Lattice thermal conductivity at 300 K: calculated and measured

bcc Fe (Im-3m): calculated: DFT (r2SCAN) 120 W/(m K) | lab: 0.8 W/(cm K), or 80 W/(m K) (thermal conductivity, bcc, 300 K)
GdVO4 (I41/amd): calculated: Slack's formula on r2SCAN's elastic constants 3.26 W/(m K); DFT (r2SCAN) 8.1 W/(m K) | lab: 9.9 W/(m K) (thermal conductivity, zircon, single crystal, along a, 300 K, undoped); 12.3 W/(m K) (thermal conductivity, along c, 300 K, steady-state longitudinal heat flow); 9.5 W/(m K) (thermal conductivity, single crystal, along c, undoped, approximate literature average)
epsilon-TaN (P-62m): calculated: DFT (r2SCAN) 200 W/(m K) | lab: 8.31 W/(m K) (thermal conductivity, ε, hexagonal); 9.54 W/(m K) (thermal conductivity, ε, hexagonal)
Ni3Sn4 (C2/m): calculated: DFT (r2SCAN) 3.9 W/(m K) | lab: 0.196 W/(cm K), or 19.6 W/(m K) (thermal conductivity, monoclinic)
Bi2SeS2 (Pnma): calculated: Boltzmann equation in r2SCAN+rVV10 1.21 W/(m K); Slack's formula on rev-vdW-DF2's elastic constants 1 W/(m K) | lab: 0.87 W/(m K) (thermal conductivity, polycrystal, 99% dense, 295 K, less the electrons' part, laser flash)
CrSiTe3 (R-3): calculated: r2SCAN+rVV10 11 W/(m K) | lab: 1.15 W/(m K) (thermal conductivity, polycrystal, 95% dense, 295 K, laser flash)
chalcopyrite CdGeP2 (I-42d): calculated: Boltzmann equation in the hybrid HSE06 15.5 W/(m K); DFT-PBEsol 13.9 W/(m K); PET-OMat-S (machine-learned potential) 12.29 W/(m K); Boltzmann equation in the hybrid HSE06, by the Boltzmann equation in HSE06 15.52 W/(m K); DFT (r2SCAN) 14 W/(m K); Boltzmann equation in r2SCAN+rVV10 14.03 W/(m K); Boltzmann equation in PBEsol 13.4 W/(m K); Boltzmann equation in r2SCAN 14 W/(m K) | lab: 11 W/(m K) (thermal conductivity, 300 K)
m-ZrO2: calculated: DFT (r2SCAN) 10.42 W/(m K); Boltzmann equation in PET-OMAD (on a structure that the potential relaxed and DFT didn't), by the Boltzmann equation in a learned potential 9 W/(m K); PET-OMat-S (machine-learned potential) 8.339 W/(m K); Boltzmann equation in PBEsol 10.08 W/(m K); Boltzmann equation in the hybrid HSE06 10.21 W/(m K); Boltzmann equation in r2SCAN 10.26 W/(m K); PET-OMAD-S (machine-learned potential) 9.057 W/(m K); DFT-PBEsol 10.55 W/(m K) | lab: 7.1 W/(m K) (thermal conductivity, monoclinic, ceramic, 298 K)
Bi4Ge3O12 (I-43d): calculated: Boltzmann equation in the hybrid HSE06, by the Boltzmann equation in HSE06 2.16 W/(m K); Boltzmann equation in r2SCAN 1.93 W/(m K) | lab: 2.59 W/(m K) (thermal conductivity, eulytine, single crystal, 300 K)
diamond-cubic Ge: calculated: DFT-PBEsol 51.49 W/(m K); PET-OMat-S (machine-learned potential) 48.75 W/(m K); PET-OMAD-S (machine-learned potential) 41.63 W/(m K); Boltzmann equation in r2SCAN 62.39 W/(m K); DFT (r2SCAN) 61.45 W/(m K); PET-MAD-S 1.6 (machine-learned potential) 47.52 W/(m K) | lab: 59.9 W/(m K) (thermal conductivity, near room temperature); 0.6 W/(cm K), or 60 W/(m K) (thermal conductivity, diamond); 58 W/(m K) (thermal conductivity); 0.586 W/(cm K), or 58.6 W/(m K) (thermal conductivity, cubic, 300 K)
CaCO3 (R-3c): calculated: Boltzmann equation in PET-MAD, on a structure that the potential relaxed and DFT didn't, by the Boltzmann equation in a learned potential 3.55 W/(m K) | lab: 3.6 W/(m K) (thermal conductivity, calcite, average value)
RuIn3 (P42/mnm): calculated: Boltzmann equation in the hybrid HSE06 4.28 W/(m K); Boltzmann equation in r2SCAN 3.77 W/(m K); PET-OMat-S (machine-learned potential) 3.281 W/(m K); Boltzmann equation in the hybrid HSE06, by the Boltzmann equation in HSE06 4.28 W/(m K); DFT-PBEsol 4.075 W/(m K); DFT (r2SCAN) 3.8 W/(m K) | lab: 5.5 W/(m K) (thermal conductivity, 300 K, less the electrons' part, lattice part); 2 W/(m K) (thermal conductivity, polycrystal, 290 K, steady state)
rock-salt LiF: calculated: DFT (r2SCAN) 15 W/(m K); PET-MAD-S 1.6+D3(BJ) (machine-learned potential) 17.87 W/(m K); Boltzmann equation in r2SCAN 14.85 W/(m K); DFT-PBEsol 13.99 W/(m K); PET-MAD-S 1.6 (machine-learned potential) 14.14 W/(m K) | lab: 10 W/(m K) (thermal conductivity, single crystal, 273 K); 11.3 W/(m K) (thermal conductivity, cubic); 11.7 W/(m K) (thermal conductivity, single crystal, 307 K, vacuum grown); 10.4 W/(m K) (thermal conductivity, single crystal, 309 K, air grown)
stannite Cu2ZnGeTe4: calculated: r2SCAN+rVV10 11 W/(m K); DFT (r2SCAN) 10.17 W/(m K); PET-MAD-S 1.6 (machine-learned potential) 11.15 W/(m K); PET-OMat-S (machine-learned potential) 7.424 W/(m K); DFT-PBEsol 10.49 W/(m K); PET-OMat-S+D3(BJ) (machine-learned potential) 7.819 W/(m K) | lab: 3.8 W/(m K) (thermal conductivity, 295 K, less the electrons' part, room-temperature lattice conductivity)
SnO2 (P42/mnm): calculated: Boltzmann equation in PET-MAD, on a structure that the potential relaxed and DFT didn't, by the Boltzmann equation in a learned potential 44.96 W/(m K) | lab: 0.302 W/(cm K), or 30.2 W/(m K) (thermal conductivity, ceramic, 310.5 K, 98 wt% SnO2, bulk density 6.56 g/cm3); 30.3 W/(m K) (thermal conductivity, ceramic, 311 K, 98% SnO2, bulk density 6.62 g/cm3); 0.311 W/(cm K), or 31.1 W/(m K) (thermal conductivity, ceramic, 315 K, 98 wt% SnO2, bulk density 6.5 g/cm3); 0.295 W/(cm K), or 29.5 W/(m K) (thermal conductivity, ceramic, 338.2 K, 98 wt% SnO2, bulk density 6.5 g/cm3)
HfSiO4 (I41/amd): calculated: Boltzmann equation in PET-MAD, on a structure that the potential relaxed and DFT didn't, by the Boltzmann equation in a learned potential 21.42 W/(m K) | lab: 13.3 W/(m K) (thermal conductivity, polycrystal, 97.6% dense, 303 K, laser flash and hot disk)